AlTa (No. 65), (010) face, d_slab = 10.5 Å / r2SCAN meta-GGA / theoretical band-gap energy 0.00 eV; vs measured: bulk AlTa (phase not stated): band gap 0 eV (metallic, no gap)
ZnCdMgO3 (No. 8) / rSCAN / theoretical band-gap energy 1.45 eV
GaYAlN3 (C2/m) / optB88-vdW / theoretical band-gap energy 1.52 eV
CoTiO3 (R-3), (0001) surface, 9.3 Å film / DFT (PBE) / theoretical band-gap energy 0.00 eV; vs measured: bulk CoTiO3 (R-3): band gap 2.25 eV
LiF (No. 225), (001) face, d_slab = 13.7 Å / HSE06+D3(BJ) / theoretical band-gap energy 8.46 eV; vs measured: bulk LiF (Fm-3m): band gap 14.0 eV (approximate value)
vacancy-ordered double perovskite Cs2SnCl6 (Fm-3m), (110) surface, 11.0 Å film / PBEsol+D3(BJ) / theoretical band-gap energy 2.60 eV; vs measured: bulk Cs2SnCl6 (vacancy-ordered double perovskite, Fm-3m): band gap 3.9 eV
Ba3GeO5 (No. 140) / DFT (PBE) / theoretical band-gap energy 2.84 eV
AlInO3 (No. 160), (11-20) face, d_slab = 11.4 Å / HSE06@PBE / theoretical band-gap energy 3.25 eV
Cu2AlGaO4 (P-3m1) / HSE06 hybrid DFT / theoretical band-gap energy 2.72 eV; vs measured: CuAl0.5Ga0.5O2 (alloy, R-3m): band gap 2.84 eV (optical absorption)
ordered SnSe0.75S1.25 (No. 8), 2D sheet, number of layers: 1 / HSE06@PBE / theoretical band-gap energy 1.67 eV; vs measured: bulk SnSe0.75S1.25 (alloy, P-3m1): optical gap 1.71 eV (300 K, piezoreflectance)
monoclinic ZrO2, (001) face, d_slab = 7.8 Å / DFT (PBEsol) / theoretical band-gap energy 3.88 eV; vs measured: bulk ZrO2 (P21/c): band gap 5.5 eV
CuZnAsBr (R3m), sheet, 1 layer / DFT-LDA / theoretical band-gap energy 0.00 eV